Crystal  Space group  Case  Method  Calculated min. direct gap [eV]  experiment
C  Fd-3m  (111) surface, 12.3 Å film, hydrogen-capped  DFT-PBEsol  2.747  bulk C (Fd-3m): smallest direct gap 7.3 eV (ultraviolet reflectance with Kramers-Kronig analysis)
PbSnSTe (11-20)  R3m  6.6 Å thick film  HSE06@PBE  1.073  -
GaAlN2  -  (11-20) film, about 8 Å thick  DFT-r2SCAN  2.469  -
rock salt NaCl (110)  Fm-3m  4.0 Å thick film  HSE06@PBE  5.774  bulk NaCl (Fm-3m): band gap 8.5 eV
Hf2ZrS6  C2/m  -  PBE+rVV10L  0.890  -
WSeTe  P63mc  sheet, 2 layers  HSE06@PBE  1.294  -
In2GaAs3  I-4m2  (100) surface, 8.4 Å film  DFT (LDA)  0.748  -
Ag2Se  Cmcm  (100) surface, 9.2 Å film  HSE06@PBE  2.162  bulk Ag2Se (P212121): band gap 0.07 eV (approximate)
InAlS3  Cm  sheet, number of layers: 2  DFT-HSE06  2.630  -
2H-SiC  P63mc  (10-10) surface, 10.7 Å film, hydrogen-capped  HSE06@PBE  4.021  bulk SiC (3C, F-43m): smallest direct gap 5.8 eV (X5v-X1c critical point transition, assigned with band calculation, reflectivity)
WSSe  P-3m1  -  HSE06@PBE  2.238  WSSe (alloy, P63/mmc): optical gap 1.77 eV (1 layer, micro-photoluminescence peak)
B2 RbCl (110)  -  8.2 Å thick film  LAK  5.034  bulk RbCl (NaCl type, Fm-3m): band gap 8.2 eV
Ga4Se3S  Cm  sheet, number of layers: 2  HSE06@PBE  2.490  -
NaNbCl6  P21/c  sheet, 1 layer  HSE06@PBE  3.932  -
wurtzite MgTe (11-20)  -  9.1 Å thick film  r2SCAN+rVV10  3.296  bulk MgTe (β, wurtzite, P63mc): band gap 3.49 eV (direct)
3R-MoS2  R3m  -  DFT-PBE  1.794  -